DFT-LDA run on AgCu in I41/amd (remark: doubtful: it includes the strain energy of another functional's geometry) finished: enthalpy of formation = 0.1 eV per atom
OFR2 run on Pd₂CuSn₂ in C2/m finished: N(E) within ~0.4 eV of E_F = 0.290 states/eV per atom
DFT (PBEsol) run on Ga4SiO4 in I-4 finished: electron effective mass m* = 0.17 m_0
r2SCAN meta-GGA run on KCl in Cmcm finished: static dielectric constant ε_0 = 4 [experiment: KCl (Fm-3m): static permittivity 4.68 (temperature doubtful, printed as about 20 K)]
r2SCAN meta-GGA run on Hg3ZnSTe3 in R3m finished: a = 8.902 Å, c lattice constant = 10.88 Å, ρ = 7.218 g cm⁻³, average nearest-neighbor distance = 2.583 Å, minimum first-shell coordination distance d_min of S = 2.327 Å, largest S–ligand distance in the first coordination shell = 2.659 Å
DFT-LDA run on PbMn₂O₆ in P3̄1m (remark: not the ground state) finished: N(E) within ~0.2 eV of E_F = 0.380 states/eV per atom, spin polarization near the Fermi level = 69.47 %, largest local spin magnetic moment μ_spin = 2.266 Bohr magnetons
EAM (force field) run on PtAg₂Au in P4/mmm (remark: doubtful: the cell and its end members may not have kept one structure) finished: formation energy referenced to the Pm3̄m phases of PtAg₃ and PtAu₃ = -26.52 meV atom⁻¹
HSE06 hybrid DFT run on Li₂ZnGeTe₄ in I4̄ finished: theoretical smallest direct gap = 2.131 eV, m_h* (harmonic average over directions) = 0.356 m_0
HSE06 hybrid DFT run on ScZrCuZn in P4mm finished: N(E) within ~0.2 eV of E_F = 0.448 states/eV per atom, spin polarization near the Fermi level = -17.22 %, largest local spin magnetic moment μ_spin = 0.654 Bohr magnetons
r²SCAN+SOC run on MgZn₂Ir in Fm3̄m finished: V/N = 14 Å³/atom
HSE06 hybrid DFT run on NaAgAl2S4 in I-4, +1% biaxial strain in the (001) plane finished: V/N = 22 Å³/atom
r2SCAN meta-GGA run on CoNi₃Al₂ in P2/m (remark: doubtful; without LO-TO splitting) finished: highest phonon wavenumber at q = 0 (without LO–TO splitting) = 358 cm^-1
DFT-LDA run on Zr₂CrN in R3̄m (remark: doubtful: it includes the strain energy of another functional's geometry) finished: enthalpy of formation = -0.6 eV per atom
MS-B86bl run on InGa₂ in Fd3̄m finished: V/N = 21 Å³/atom
r2SCAN meta-GGA run on Nb₂Cr₃Mo in R3̄m, -1% biaxial strain in the (0001) plane finished: lowest zone-center optical phonon frequency (negative if imaginary) = 158.7 cm^-1
PET-OMAD-S (machine-learned potential) run on BeCdPb₂P₄ in I4̄ finished: enthalpy of formation = 0.1 eV per atom
HSE06 hybrid DFT run on NaRhSe₂ in P3̄m1 (remark: doubtful: it includes the strain energy of another functional's geometry) finished: enthalpy of formation = -0.9 eV per atom
DFT (PBEsol) run on Ga₂Al₃P₄As in Imm2, +1.2% biaxial strain in the (010) plane finished: lowest zone-center optical phonon frequency (negative if imaginary) = 74.52 cm^-1, average high-frequency dielectric constant = 9.533, n_avg (long-wavelength limit, mean over directions) = 3.087
DFT (PBEsol) run on MnP-type NiSi in Pnma, +2.25% uniaxial strain along [010] finished: V/N = 12 Å³/atom [experiment: unstrained NiSi (Pnma): volume 12.09 Å³/atom (diffraction)]
PBEsol+SOC run on Ta3Pd2Zn in P4mm, on the lattice of Zr3Pd2Zn finished: N(E) within ~0.2 eV of E_F = 0.789 states/eV per atom
r²SCAN+SOC run on RuCu₇ in P4/mmm finished: enthalpy of formation = 0.2 eV per atom
EAM (force field) run on Ti4Al3 in P6/mmm, +4.5% shear strain between [1-100] and [0001] (remark: doubtful: it relaxed to a cell whose proportions differ from the given one's by over 8%) finished: lowest zone-center optical phonon frequency (negative if imaginary) = 136.1 cm^-1
CAM-B3LYP run on Ba2OTe in P4/nmm finished: theoretical band gap = 5.4 eV [experiment: band gap 2.93 eV (single crystal, optical absorption edge)]
DFT (PBEsol) run on ScZr3Al2 in P-4m2, on the lattice of ScZr3Sn2 finished: N(E) within ~0.2 eV of E_F = 0.877 states/eV per atom, isotropically averaged Drude plasma energy = 2.703 eV, bare in-plane plasma frequency ω_p,ab = 2.917 eV, intraband plasma energy for polarisation parallel to the c axis = 2.214 eV, direction-averaged resistivity scaling figure of merit (ρ_0λ) = 19.12 10⁻¹⁶ Ω m², resistivity–mean free path product in the basal plane = 16.32 10⁻¹⁶ Ω m²